hexagonal tungstic oxide (space group P6/mmm)
functional: PET-OMAD-S (machine-learned potential)
average volume per atom: 15.1 Å^3/atom
experiment: volume = 14.99 Å³/atom (diffraction)

Y6TaNbO14 (space group C2/m), +1.5% biaxial strain in the (010) plane
functional: SevenNet-l3i5+D3(BJ) (machine-learned potential)
average volume per atom: 13.6 Å^3/atom

TiCdTl2Te4 (space group I-42m)
functional: DFT (PBE)
average volume per atom: 33.6 Å^3/atom

AlIn2Cu3O6 (space group C2/m), P = 3 GPa
functional: AM05
average volume per atom: 12.3 Å^3/atom

cubic indium monophosphide (space group F-43m)
functional: DFT-LDA
average volume per atom: 24.6 Å^3/atom
experiment: volume = 25.41 Å³/atom (diffraction)

Cs2CaSnBr6 (space group P4/mmm), at 0.5 GPa
functional: DFT (PBE)
average volume per atom: 39.0 Å^3/atom

CrNbO4 (chromium orthoniobate) (space group Cmcm)
functional: DFT (PBEsol)
remark: not the ground state
average volume per atom: 12.4 Å^3/atom

Na3Bi (space group Fm-3m)
functional: PBEsol+SOC
average volume per atom: 27.7 Å^3/atom

germanium-IV
functional: DFT (PBE)
average volume per atom: 22.3 Å^3/atom
experiment: Ge (Fd-3m): volume = 22.64 Å³/atom (298 K, diffraction)

V2FeMnO7 (space group C2)
functional: SevenNet-l3i5 (machine-learned potential)
average volume per atom: 13.1 Å^3/atom

In3PSb2 (space group P3m1)
functional: DFT (PBE)
average volume per atom: 33.5 Å^3/atom

CuCs2F6 (space group Fm-3m), -3% [111] uniaxial strain
functional: vdW-DF-cx
remark: doubtful
average volume per atom: 18.1 Å^3/atom
experiment: unstrained CuCs2F6 (Fm-3m): volume = 19.41 Å³/atom (diffraction)

Zr2FeRbO6 (space group Amm2)
functional: PET-OMat-S (machine-learned potential)
remark: not the ground state
average volume per atom: 14.7 Å^3/atom

FeCo2Ga2 (space group Pmma)
functional: DFT (PBE)
average volume per atom: 13.2 Å^3/atom

CoPtPdNi (space group Pm), +1% biaxial strain in the (001) plane
functional: PET-OMat-S (machine-learned potential)
average volume per atom: 13.4 Å^3/atom

Ni7Si4 (space group P-6m2)
functional: DFT (PBEsol)
average volume per atom: 11.1 Å^3/atom

Sn2TaS3Se3 (space group P3m1), P = 1 GPa
functional: PBE+D3(BJ)
average volume per atom: 21.9 Å^3/atom

In2O2Te (space group I4/mmm)
functional: MACE-MPA-0 (machine-learned potential)
average volume per atom: 18.0 Å^3/atom

Cd3HgS2Se2 (space group P3m1)
functional: Stillinger-Weber (force field)
average volume per atom: 26.3 Å^3/atom

CrNO4 (space group Cmcm)
functional: DFT-LDA
average volume per atom: 12.1 Å^3/atom

Zn3Mg2O5 (space group Imm2), biaxially strained by -0.5% in the (010) plane
functional: rigid-ion Morse (force field)
average volume per atom: 11.8 Å^3/atom

BiRbCs2F6 (space group Fm-3m)
functional: DFT (PBE)
average volume per atom: 24.8 Å^3/atom
experiment: volume = 22.96 Å³/atom (diffraction)

GeYGa3Te7 (space group P3m1)
functional: rVV10
average volume per atom: 29.9 Å^3/atom

NbZrHf2O8 (space group Amm2)
functional: DFT (PBEsol)
average volume per atom: 10.8 Å^3/atom

SnLi2Cu (space group Fm-3m)
functional: PET-OMat-S (machine-learned potential)
average volume per atom: 15.5 Å^3/atom
experiment: SnLi2Cu (F-43m): volume = 15.49 Å³/atom (diffraction)

cubic perovskite barium titanium oxide, biaxially strained by -1% in the (111) plane
functional: rigid-ion Morse (force field)
average volume per atom: 12.6 Å^3/atom
experiment: unstrained BaTiO3 (Pm-3m): volume = 12.87 Å³/atom (diffraction)

GeSi4C4Sn (space group R3m), biaxially strained by +1.6% in the (0001) plane
functional: revPBE+D3(BJ)
average volume per atom: 13.1 Å^3/atom

GeBiSbTe4 (space group R3m), biaxially strained by -0.5% in the (0001) plane
functional: DFT-LDA
average volume per atom: 30.2 Å^3/atom

ZrNbN2 (space group R-3m)
functional: PET-OMat-S (machine-learned potential)
average volume per atom: 11.5 Å^3/atom

YAlO3 (yttrium monoaluminate) (space group I4/mcm)
functional: AM05
average volume per atom: 10.1 Å^3/atom
experiment: YAlO3 (P63/mmc): volume = 12.34 Å³/atom (diffraction)

Cu3Se2 (space group Cmm2)
functional: DFT (PBE)
remark: doubtful: it relaxed to a cell whose proportions differ from the given one's by over 8%
average volume per atom: 17.9 Å^3/atom
experiment: Cu3Se2 (P-421m): volume = 17.54 Å³/atom (diffraction)

D022 niobium trialuminide, P = 1.5 GPa
functional: DFT (PBE)
average volume per atom: 15.8 Å^3/atom